DFT results

MS-PBEl run on Ta₃W₂Mo₂P₇ [P3m1], neutral V_P (site 1 of 7), 42-atom simulation cell finished: density of electronic states g(E) within roughly 0.4 eV on either side of the Fermi level = 0.414 states/eV per atom
PBEsol run on Fe₄Pt₅Ni(110) [P4/mmm], 7.6-Å-thick slab finished: density of electronic states g(E) within roughly 0.2 eV on either side of the Fermi level = 1.194 states/eV per atom, spin polarization P close to the Fermi level = -48.95 %, largest on-site spin moment = 3.157 Bohr magnetons
r2SCAN+D3(BJ)-ATM run on CaIn₂Ge₂ [P3̄m1] (remark: doubtful: it includes the strain energy of another functional's geometry) finished: E_f = -0.4 eV atom⁻¹
r2SCAN+D3(BJ)-ATM run on Rb₂ZnAsH [P2₁/m], Ga_Zn, substitution level 1/6 finished: total magnetization of the cell = 1 Bohr magnetons, largest on-site spin moment = 0.045 Bohr magnetons
SevenNet-l3i5 (machine-learned potential) run on Au₆Ag₅Sn [C2/m] finished: E_f = 0.0 eV atom⁻¹
rVV10 run on WMoSSe₃ [Pmc2₁], two-dimensional (2D) nanosheet, 2-layer finished: cleavage energy = 0.5 J m-2
r2SCAN+D3(BJ) run on BaSnO₂ [Pmmn] finished: E_f = -2.2 eV atom⁻¹
optB86b-vdW run on WMo₃Se₈ [P6̄m2], Sb_W, substitution level 1/4 (remark: doubtful: it includes the strain energy of another functional's geometry) finished: ΔE_sub = 4.6 eV
WC run on ScAl₂In₃N₆ [P31m] (remark: doubtful: it includes the strain energy of another functional's geometry) finished: enthalpy of mixing ΔH_mix from the P3m1 end members AlInN₂ and ScInN₂ = -8.027 meV/atom
PBEsol run on Mo₃B₂ [P4/mbm], La_Mo (12-fold site), substitution level 1/18 finished: density of electronic states g(E) within roughly 0.4 eV on either side of the Fermi level = 0.581 states/eV per atom
r2SCAN run on NiAgAl₃ [R3m] finished: average volume per atom = 15 Å3/atom
AM05 run on K₂LiBP₂ [C2/m] finished: calculated bandgap energy = 1.7 eV
PET-OMat-S (machine-learned potential) run on Ba₂Pt₆GaAs [R3̄m] finished: bulk modulus B_0 = 98 GPa
PET-OMat-S (machine-learned potential) run on Fe2Ir3 [R-3m] finished: frequency of the lowest Γ-point optical mode (negative values denote imaginary frequencies) = 55.75 cm⁻¹
HSE06 run on MoNiAl₁₀ [R3̄], Fe_Ni, substitution level 1/4 finished: ΔE_sub = 1.2 eV
r2SCAN run on PaCl₄(001) [I4₁/amd], 11.2-Å-thick slab finished: largest on-site spin moment = 0.971 Bohr magnetons
WC run on Cd₂Zn₂S₃Se [Cm] (remark: doubtful: it includes the strain energy of another functional's geometry) finished: E_f = -0.7 eV atom⁻¹
HSE06 run on MgBe₇C₄ [P4̄3m] finished: calculated bandgap energy = 1.7 eV
HISS run on InSn₃(100) [I4/mmm], 4.7-Å-thick slab (remark: doubtful) finished: density of electronic states g(E) within roughly 0.2 eV on either side of the Fermi level = 0.369 states/eV per atom
PET-OMAD-S (machine-learned potential) run on Ta₃Ti₂V₂C₇ [R3̄m] finished: G_Hill = 171.5 GPa, Young's modulus (Voigt–Reuss–Hill average) = 427.2 GPa, elastic tensor component C11 = 502.3 GPa, elastic tensor component C12 = 157.4 GPa, elastic tensor component C13 = 185.6 GPa, elastic tensor component C33 = 459.2 GPa
LDA run on AgS2 [Fmmm] finished: density of electronic states g(E) within roughly 0.2 eV on either side of the Fermi level = 0.154 states/eV per atom
PBEsol run on AgCu₂Al [P4mm], neutral V_Cu (9-fold site), 32-atom supercell, referenced to the pure elements finished: formation energy E_f = 0.8 eV
HSE06 run on Ti₃VO₈(001) [Immm], 9.7-Å-thick slab finished: calculated bandgap energy = 0.0 eV
r2SCAN+rVV10 run on Pb₄CdS₅(001) [I4/m], 8.8-Å-thick slab finished: CBM depth below vacuum = 3.3 eV
DD-r2SCANH run on Ba3CaTe4 [P2/c], neutral Ba vacancy (site 2 of 3), 32-atom cell finished: calculated ε(lowest unoccupied) − ε(highest occupied) = 0.000 eV
r2SCAN run on BaMgAg(100) [I4/mmm], 11.8-Å-thick slab finished: density of electronic states g(E) within roughly 0.2 eV on either side of the Fermi level = 0.695 states/eV per atom
rev-vdW-DF2 run on Zn₂HgSe₃ [P1] finished: E_f = -0.4 eV atom⁻¹
PET-OMat-S (machine-learned potential) run on YCo₂AlC(100) [Cmcm], 3.8-Å-thick slab finished: γ_surf = 1.7 J m-2
r2SCAN run on Ca₂AgAuAs₂, slab model of the (112̄0) surface, ≈9 Å thick, Ag → Li substitution at the outermost Ag sites finished: ionisation energy = 3.9 eV
r2SCAN run on WMoC [P3̄m1], neutral Mo_W, 24-atom simulation cell finished: average outward displacement of the defect's nearest neighbors = 0.013 Å, largest atomic shift in the host crystal = 0.021 Å
optB88-vdW run on BaSrAg₂Zn₂(112̄0) [P3̄m1], 6.9-Å-thick slab (remark: doubtful: it includes the strain energy of another functional's geometry) finished: γ_surf = 1.0 J m-2
HSE06 run on GeO₂(010) [Cc], 8.9-Å-thick slab (remark: doubtful: the cells may differ in a second way, such as a distortion that only some of them made, so their differences needn't come from the stated change) finished: calculated bandgap energy = 5.0 eV; vs expt.: bulk GeO2 (rutile, P42/mnm): band gap = 4.68 eV (10 K, optical absorption)